Simulation summary

compound; space group; system; method; remark; result; experimental value
Al4Cu2AsPSe4; C222; -; PBEsol; doubtful: it relaxed to a cell whose proportions differ from the given one's by over 8%; conduction-band effective mass 0.18 m₀; -
V2SrO5; Pmmn; -; PBEsol; doubtful: it relaxed to a cell whose proportions differ from the given one's by over 8%; largest local spin magnetic moment μ_spin 0.680 Bohr magnetons; -
Cu4Pt3; C2/m; -; r²SCAN+SOC; -; near-Fermi-level density of states (DOS, window half-width ≈ 0.2 eV) 0.556 states/eV per atom; -
Sc4SbTe4; C2/m; -; SG4; doubtful: it includes the strain energy of another functional's geometry; E_form -1.17 eV/atom; -
In3CuLa (100); I4mm; 9.0 Å thick; r2SCAN; doubtful; near-Fermi-level density of states (DOS, window half-width ≈ 0.2 eV) 0.551 states/eV per atom; -
Cu2NiCo (11-20); R-3m; 4.9 Å thick; HSE06; doubtful: it includes the strain energy of another functional's geometry; surface energy σ 1.74 J/m2; -
AuCa5Si2; Fmmm; Na dopant on a Ca site (site 2 of 3), on 1 of 20 sublattice sites; HSE06; -; substitutional energy 0.95 eV; -
Ga5IrSc3 (10-10); P-62m; 11.4 Å thick; HSE06; -; near-Fermi-level density of states (DOS, window half-width ≈ 0.2 eV) 0.336 states/eV per atom; -
In5P4Sb; Cm; -; HSE06; -; "calculated largest E_g near the Fermi energy 0.709 eV; calculated HOMO-LUMO gap 0.709 eV"; -
barium sulphide (BaS); F-43m; -; r2SCAN; -; average volume per atom 43.5 Å3/atom; BaS (Fm-3m): volume 32.58 Å³/atom (diffraction)
Pt3BaAs; Cmcm; -; r2SCAN; -; "length of lattice vector a 6.389 Å; unit-cell edge length b 10.76 Å; cell parameter along the c axis 5.928 Å; calculated density 12.99 g/cm3; mean nearest-neighbour (NN) spacing 2.595 Å; shortest interatomic distance 2.419 Å"; -
InScSe2 (11-20); R-3m; 9.6 Å thick; PBEsol; -; E_vac − E_CBM 3.74 eV; -